{"formula": "Cd₅S₃Se₂", "sg": "I4̄m2, No. 119", "xc": "DFT (LDA)", "volume per atom [Å^3/atom]": 25.4}
{"formula": "La₂Rh", "sg": "R3̄m, No. 166", "case": "-0.8% biaxial strain in the (0001) plane", "xc": "optB88-vdW", "volume per atom [Å^3/atom]": 32.5}
{"formula": "La₄Cu₄O₄SSe₃", "sg": "P4mm, No. 99", "xc": "DFT (r2SCAN)", "volume per atom [Å^3/atom]": 17.8}
{"formula": "TiTa5C3", "sg": "R3", "xc": "DFT (r2SCAN)", "volume per atom [Å^3/atom]": 13.7}
{"formula": "Ge₆SiO₈", "sg": "F4̄3m, No. 216", "xc": "DFT (r2SCAN)", "volume per atom [Å^3/atom]": 16.1}
{"formula": "BaMgOPo", "sg": "P6₃mc, No. 186", "case": "+1% biaxial strain in the (0001) plane", "xc": "PET-MAD-S 1.6 (machine-learned potential)", "volume per atom [Å^3/atom]": 28.5}
{"formula": "YAlO₂S", "sg": "P4mm, No. 99", "xc": "MACE-MPA-0 (machine-learned potential)", "volume per atom [Å^3/atom]": 14.7}
{"formula": "Mg4RhPd2Au", "sg": "R-3m", "case": "+2% uniaxial strain along [0001]", "xc": "hybrid DFT (HSE06)", "volume per atom [Å^3/atom]": 16.1}
{"formula": "CsNbF₃", "sg": "Pm3̄m, No. 221", "xc": "DFT (r2SCAN)", "volume per atom [Å^3/atom]": 16.8}
{"formula": "Rb₂SF₄Br₂", "sg": "I4/mmm, No. 139", "xc": "DFT-PBEsol", "volume per atom [Å^3/atom]": 24.5}
{"formula": "SnGe", "sg": "C2/m, No. 12", "case": "at 4 GPa", "xc": "PET-OMat-S (machine-learned potential)", "volume per atom [Å^3/atom]": 27.8}
{"formula": "In3AlN3As", "sg": "Pm", "xc": "hybrid DFT (HSE06)", "volume per atom [Å^3/atom]": 17.7}
{"formula": "NbIrRhPt", "sg": "Pmmm, No. 47", "xc": "DFT-PBEsol", "volume per atom [Å^3/atom]": 14.7}
{"formula": "rock-salt tungsten mononitride", "xc": "DFT (r2SCAN)", "volume per atom [Å^3/atom]": 10.2, "experiment": "WN (P-6m2): volume 10.23 Å³/atom (diffraction)"}
{"formula": "Ta₃VN₂", "sg": "P3m1, No. 156", "xc": "AM05", "volume per atom [Å^3/atom]": 12.5}
{"formula": "SrIrZn₂", "sg": "Cm, No. 8", "xc": "r2SCAN+rVV10", "volume per atom [Å^3/atom]": 21.7}
{"formula": "CaHgSe₂", "sg": "R3̄m, No. 166", "xc": "AM05", "volume per atom [Å^3/atom]": 24.6}
{"formula": "Ir2RhTe3S6", "sg": "C2/m", "xc": "DFT-PBEsol", "volume per atom [Å^3/atom]": 20.9}
{"formula": "VRhZn", "sg": "P4/nmm, No. 129", "xc": "DFT (r2SCAN)", "volume per atom [Å^3/atom]": 13.4}
{"formula": "ZrNb₂Pt", "sg": "P4₂/mmc, No. 131", "xc": "DFT-PBEsol", "volume per atom [Å^3/atom]": 17.7}
{"formula": "YPdGe₂", "sg": "R3̄m, No. 166", "xc": "DFT-PBEsol", "volume per atom [Å^3/atom]": 18.7}
{"formula": "CaAgSbO₄", "sg": "I4̄, No. 82", "xc": "DFT-PBEsol", "volume per atom [Å^3/atom]": 19.2}
{"formula": "GaAl₄As₅", "sg": "I4̄m2, No. 119", "xc": "DFT-PBEsol", "volume per atom [Å^3/atom]": 22.9}
{"formula": "CsPbBr3", "sg": "I4/mcm", "xc": "DFT (r2SCAN)", "volume per atom [Å^3/atom]": 40.7, "experiment": "CsPbBr3 (Pnma): volume 39.66 Å³/atom (293 K, diffraction)"}